According to r2SCAN+D4, trigonal GST-147 has an energy of formation of -0.1 eV/atom. Experiment gives it a formation enthalpy of -135.32 kJ/mol (layered tetradymite-like, 298 K, silver-saturated, extrapolated from 455-505 K, EMF of galvanic cells).

According to r2SCAN, against HSE06's band edges, F incorporated on the O sublattice in pure-silica zeolite A (SiO2) has a defect's donor level, below the conduction-band bottom of 2.93 eV, a depth of F's deepest level of 2.93 eV and a defect's acceptor level, above the valence-band top of 5.32 eV.

According to DFT (r2SCAN), PrMoO4Br(100) surface (space group C2/m) has an adsorption energy of whole H2 in r2SCAN of -0.15 eV.

At the r2SCAN+rVV10 level, Cu2InBSe4 (space group I-4) shows a net moment of 0.0 μB/atom.

According to DFT (r2SCAN), BaCu2Sn2 (space group P4/nmm) has a density of 7.09 g/cm³, an energy above competing phases of 65 meV/atom, a cohesive energy of 3.62 eV/atom and a states at Fermi level of 0.44 per eV per atom.

At the DFT (r2SCAN) level, B2 YRh(211) surface shows a work function of 3.2 eV.

At the hybrid DFT (HSE06) level, CuZn2(BC4N4)3(CN)4 (space group Cm) shows a theoretical band gap of 4.2 eV.

According to DFT (r2SCAN), Ga2SiTe (space group I-42d) has a change of the gap with temperature near 300 K at a fixed lattice, with r2SCAN's phonons of -0.310 meV/K.

At the DFT (r2SCAN) level, NaSr3NbO6 (space group R-3c) shows a bulk modulus of 101 GPa.

According to r2SCAN+rVV10, NiAs-type barium oxide (space group P63/mmc) has a bulk modulus of 78 GPa. Experiment gives BaO (Fm-3m) a bulk modulus of 75.4 GPa.

At the r2SCAN+U level, bismuth nickel manganese oxide (space group C2/c) shows a shear modulus of 71 GPa and a Young's modulus of 182 GPa.

At the DFT (r2SCAN) level, Cu8Sn3RuSe4S8 (space group Cm) shows a density of 5.22 g/cm³, an energy above competing phases of 75 meV/atom and a cohesive energy of 3.72 eV/atom.

At the HSEsol level, K8Ag8Bi7GaCl40 (space group P-1) shows a theoretical band gap with spin-orbit coupling of 2.78 eV, a density of 3.54 g/cm³ and an energy above competing phases of 26 meV/atom.

According to DFT (r2SCAN), Sc4Se2S3(001) surface (space group C2/m) has a work function of 4.3 eV.

At the DFT (PBEsol) level, Ni2HfSi (space group Pnma) shows a net moment of 0.0 μB/atom.

At the DFT (r2SCAN) level, the (112) surface of Zr5N2 (space group C2/c) (remark: on (112), next to Zr) shows an energy of H2's fragments side by side in r2SCAN of -2.04 eV.

At the DFT (r2SCAN) level, Fe2Ni3 (space group P4/mmm) shows a density of 8.67 g/cm³, an energy above competing phases of 1 meV/atom, a cohesive energy of 4.77 eV/atom and a states at Fermi level of 0.55 per eV per atom.

At the DFT (r2SCAN) level, ZrIr(131) surface (space group Cmcm) shows a surface energy of 1.8 J/m2.

According to DFT (r2SCAN), Zr16PtAs15 (space group Im-3m) has a net moment of 0.0 μB/atom.

According to DFT (r2SCAN), HfIr (space group P21/m) has a bulk modulus of 202 GPa.

According to DFT (r2SCAN), the neutral Hf vacancy in Sr2Hf3O8 (space group C2/m) (Hf-rich) has a defect formation energy of 15.2 eV.

According to r2SCAN+U, the neutral O vacancy in ZnFeRhO4 (space group Imma) (O-rich) has a defect formation energy of 3.8 eV.

According to DFT (r2SCAN), YSeBr (space group Pmmn) has an energy of formation of -2.2 eV/atom.

At the DFT (r2SCAN) level, SrZnAs2O7(10-2) surface (space group P21/c) shows a surface energy of 0.7 J/m2.